Calculated properties

A (110) film of Zr5In3 (about 8 Å thick ({101} on the underlying tetragonal axes), with Sn for the outermost In) was studied in hybrid DFT (HSE06), where its calculated bandgap energy equals 0.00 eV. Ag<sub>3</sub>Pd<sub>3</sub>Cd<sub>2</sub> (Fmmm, No. 69) was studied in DFT (r2SCAN), where its calculated bandgap energy equals 0.00 eV. Mg2Pd3Zn (P4/mmm) was studied in DFT-LDA, where its calculated bandgap energy equals 0.00 eV. The (11-20) surface plane of Fe<sub>2</sub>PtNi (R-3m, No. 166) (5.2 Å thick film) was studied in DFT (r2SCAN), where its calculated bandgap energy equals 0.00 eV. Within HISS, the (110) surface plane of TaW<sub>2</sub>Mo<sub>8</sub> (C2/m, No. 12) (12.4 Å thick film) is found to have a calculated bandgap energy of 0.00 eV. Within DFT (PBEsol), a (10-10)-oriented film of Sr<sub>6</sub>RhSb<sub>2</sub> (about 8 Å thick, orientation given in the ordered crystal's axes, with sodium in place of the outermost strontium) is found to have a calculated bandgap energy of 0.00 eV. Within HSE12s, the (100) surface plane of Ag<sub>7</sub>Cu<sub>2</sub> (C2/m, No. 12) (4.3 Å thick film) is found to have a calculated bandgap energy of 0.00 eV. Within SOGGA, Pd6SnTe2 (P-62m) is found to have a calculated bandgap energy of 0.00 eV. Within DFT (PBEsol), the (001) surface plane of trirutile Cr<sub>2</sub>TeO<sub>6</sub> (9.1 Å thick film) is found to have a calculated bandgap energy of 0.60 eV. The (101) surface plane of Mg<sub>5</sub>Zn<sub>4</sub>Al<sub>4</sub> (I4/m, No. 87) (7.6 Å thick film) was studied in DFT-LDA, where its calculated bandgap energy equals 0.00 eV. Within hybrid DFT (HSE06), a (11-20)-oriented film of Sc<sub>2</sub>InS (about 9 Å thick, orientation given in the ordered crystal's axes, with tellurium in place of the outermost sulfur) is found to have a calculated bandgap energy of 0.00 eV. The (010) surface plane of Y<sub>6</sub>GaTe<sub>5</sub> (C2/m, No. 12) (12.8 Å thick film) was studied in DFT (r2SCAN), where its calculated bandgap energy equals 0.00 eV. RbErO<sub>2</sub> (R-3m, No. 166) was studied in r2SCAN+SOC (remark: doubtful: the gap is so narrow that the bands may be crossed or inverted), where its calculated bandgap energy equals 0.07 eV. The (10-11) surface plane of Li<sub>4</sub>BaAs<sub>2</sub> (R-3m, No. 166) (11.4 Å thick film) was studied in hybrid DFT (HSE06), where its calculated bandgap energy equals 1.65 eV. The (10-10) surface plane of Au<sub>3</sub>CuIn<sub>2</sub>Sn<sub>6</sub> (P-3m1, No. 164) (3.8 Å thick film) was studied in DFT (PBEsol), where its calculated bandgap energy equals 0.00 eV. Fe<sub>2</sub>Pt<sub>3</sub> (Fdd2, No. 43) was studied in PBEsol+DMFT, where its calculated bandgap energy equals 0.00 eV. Within DFT (r2SCAN), the (110) surface plane of Nb<sub>2</sub>WMo (P4/mmm, No. 123) (4.5 Å thick film) is found to have a calculated bandgap energy of 0.00 eV. NiCu<sub>5</sub>Al<sub>6</sub> (Cmmm, No. 65) was studied in v2-sregTM, where its calculated bandgap energy equals 0.00 eV. Within hybrid DFT (HSE06), the (11-20) surface of ZrMo2SiC4 (P3m1) (6.8 Å film) (remark: doubtful) is found to have a calculated bandgap energy of 0.25 eV. The (010) surface plane of KNaPdS<sub>2</sub> (Cmc2<sub>1</sub>, No. 36) (22.0 Å thick film) was studied in DFT (PBEsol), where its calculated bandgap energy equals 0.23 eV. Within hybrid DFT (HSE06), a (010)-oriented film of BaZnP (ca. 12 Å thick, in the ordered crystal's own setting) is found to have a calculated bandgap energy of 0.67 eV. MnCo<sub>3</sub> (I4/mmm, No. 139) was studied in DFT (PBEsol) (remark: doubtful), where its calculated bandgap energy equals 0.00 eV. As measured, bulk LiMgN (alloy, Fm-3m) has a band gap of 3.3 eV. Within TASK, the (110) surface plane of LiMgN (lithium magnesium nitride) (F-43m, No. 216) (8.8 Å thick film) is found to have a calculated bandgap energy of 2.78 eV. MgGaAlSeS2Te (P1) was studied in hybrid DFT (HSE06), where its calculated bandgap energy equals 2.99 eV. A (101) film of Sc2O (about 12 Å thick, with Lu for the outermost Sc) was studied in HISS+SOC, where its calculated bandgap energy equals 0.00 eV. RbKScSbTe4 (P2/m) was studied in SCAN, where its calculated bandgap energy equals 1.29 eV. Within DFT (PBEsol), the (010) surface plane of HT-TiPtGe (Pnma, No. 62) (3.9 Å thick film) is found to have a calculated bandgap energy of 0.00 eV. Sr<sub>4</sub>RuO<sub>6</sub> (R-3c, No. 167) was studied in hybrid DFT (HSE06), where its calculated bandgap energy equals 1.57 eV. Bi2Sb6Te9S3 (Pm) was studied in CAM-B3LYP, where its calculated bandgap energy equals 3.10 eV. Within hybrid DFT (HSE06), the (11-20) surface plane of CoPt<sub>2</sub>Ni<sub>3</sub> (P3m1, No. 156) (6.6 Å thick film) is found to have a calculated bandgap energy of 0.00 eV. Within HISS, the (11-20) surface plane of Ga<sub>5</sub>PAs<sub>3</sub>Sb (R3m, No. 160) (4.0 Å thick film) is found to have a calculated bandgap energy of 2.39 eV. Within HISS, a (100)-oriented film of Pd<sub>4</sub>Au<sub>4</sub>Bi (about 9 Å thick, orientation given in the ordered crystal's axes, with lithium in place of the outermost gold) is found to have a calculated bandgap energy of 0.00 eV.